DFT results

Formula; Space group; Case; Theory; Result; lab value
Y2PtZn; P4/mmm, No. 123; +1% equibiaxial strain in (001), other strain components zero; DFT-r2SCAN; lowest q = 0 optical phonon frequency ν_opt (minus sign if imaginary) 81.20 cm⁻¹; -
GaAlN2; P3m1, No. 156; -; DFT-r2SCAN; "lowest q = 0 optical phonon frequency ν_opt (minus sign if imaginary) 121.3 cm⁻¹; average electronic part of the relative permittivity 4.761; isotropically averaged refractive index n(λ → ∞) 2.182; birefringence n_∥ − n_⊥ relative to the optic axis 0.033"; Al0.5Ga0.5N (alloy, P63mc): electronic permittivity 4.4 (film, in the basal plane, infrared ellipsometry)
half-Heusler HfNiSn; F-43m; -; PET-MAD-S 1.6 (machine-learned potential); lowest q = 0 optical phonon frequency ν_opt (minus sign if imaginary) 169.4 cm⁻¹; -
LaRu2Ge2; I4/mmm, No. 139; -; DFT-PBEsol; lowest q = 0 optical phonon frequency ν_opt (minus sign if imaginary) 104.8 cm⁻¹; -
InGa3Se2S2; P3m1, No. 156; +3% axial strain along [1-100] at fixed cross-section; PBE+D3(BJ); lowest q = 0 optical phonon frequency ν_opt (minus sign if imaginary) 17.50 cm⁻¹; -
cubic CsPbF3; -; -; PET-OMat-S (machine-learned potential); lowest q = 0 optical phonon frequency ν_opt (minus sign if imaginary) 25.35 cm⁻¹; -
GaAl2Sb3; P3m1; at 4 GPa; DFT-PBE; lowest q = 0 optical phonon frequency ν_opt (minus sign if imaginary) 43.25 cm⁻¹; -
WTiSe4; -; atomically thin sheet; DFT-PBEsol; lowest q = 0 optical phonon frequency ν_opt (minus sign if imaginary) 95.32 cm⁻¹; -